| Compound | Symmetry | System | Functional | Remark | Compression modulus [GPa] | experimental value |
|---|---|---|---|---|---|---|
| RuCu7 | Fm-3m, cubic | - | PET-OMat-S (machine-learned potential) | - | 154 | - |
| FePd2Au | R-3m, rhombohedral | - | EAM (force field) | - | 173 | - |
| Au4MnSe4 | I-42m, tetragonal | - | PBEsol | - | 67 | - |
| Sr2ZrTiO6 | C2/m, monoclinic | - | r2SCAN | - | 173 | - |
| PuTe | Pm-3m | - | BLYP | - | 45 | PuTe (Fm-3m): bulk modulus = 34 GPa (high-pressure X-ray diffraction) |
| AlRuNi2C | P4/mmm | - | r2SCAN | - | 237 | - |
| Ag6Si | P4/mmm, tetragonal | - | PET-OMat-S (machine-learned potential) | - | 80 | - |
| La4MnPdN4 | Cmmm, orthorhombic | - | SevenNet-0 (machine-learned potential) | - | 102 | - |
| TiCu2Ga | Fm-3m, cubic | - | PBEsol | - | 155 | - |
| CrCu2 | Pnma, orthorhombic | - | MACE-MPA-0 (machine-learned potential) | not the ground state | 106 | - |
| Au5SnSb | P4/mmm | - | SevenNet-0 (machine-learned potential) | - | 86 | - |
| Co2Pd5Ni5 | C2/m, monoclinic | - | EAM (force field) | - | 159 | - |
| Li7Cu | Fmmm, orthorhombic | at the lattice parameters of Au7Cu | HSE06 | - | 21 | - |
| Y2RuPt3Si4 | P-4m2 | - | PBEsol | - | 177 | - |
| Hf2FeIr2CoGa2 | P-4m2, tetragonal | - | HSE06 | - | 201 | - |
| rock-salt BaS | - | - | r2SCAN | - | 45 | bulk modulus = 55.1 GPa (high-pressure X-ray diffraction) |
| MoCoIrGe | F-43m | - | r2SCAN | - | 268 | - |
| CaPbTe2 | P4/mmm, tetragonal | at the lattice parameters of CaSnTe2 | vdW-DF-cx | doubtful: the differences between the cells may be largely numerical noise or rounding | 45 | - |
| Sb2Ga2S5Se | C2 | - | PET-OMat-S+D3(BJ) (machine-learned potential) | - | 35 | - |
| Rb2TaBr6 | Fm-3m, cubic | - | PET-MAD-S 1.6 (machine-learned potential) | - | 14 | - |
| ZnHgSSe | P2/m, monoclinic | - | PET-OMAD-S (machine-learned potential) | - | 83 | - |
| Pd3Cu3Ga2 | Pmmm, orthorhombic | - | PET-OMat-S (machine-learned potential) | - | 144 | - |
| Co5Ti6 | Immm, orthorhombic | at the lattice parameters of Co5Al6 | PET-OMat-S (machine-learned potential) | - | 227 | - |
| Sn6NO | R-3, rhombohedral | at the lattice parameters of V6NO | r2SCAN | - | 759 | - |
| TaCoGe2 | P4/nmm, tetragonal | - | HSE06 | - | 187 | - |
| Mg4CoPd2Ag | R-3m, rhombohedral | - | PET-OMat-S (machine-learned potential) | not the ground state | 79 | - |
| YScO4 | Cm, monoclinic | - | PBEsol | - | 171 | - |
| ZrCo3 | Pm-3m, cubic | - | SevenNet-l3i5 (machine-learned potential) | - | 180 | - |
| CrCuPd6 | P4/mmm, tetragonal | - | PBEsol | not the ground state | 192 | - |
| IrCo2RuSi4 | Pmmm, orthorhombic | - | PET-OMat-S (machine-learned potential) | - | 219 | - |
| LuScO3 | R3c, rhombohedral | - | r2SCAN | - | 171 | - |
| Mg2Pb2P3As | C2 | - | PET-MAD-S 1.6 (machine-learned potential) | - | 53 | - |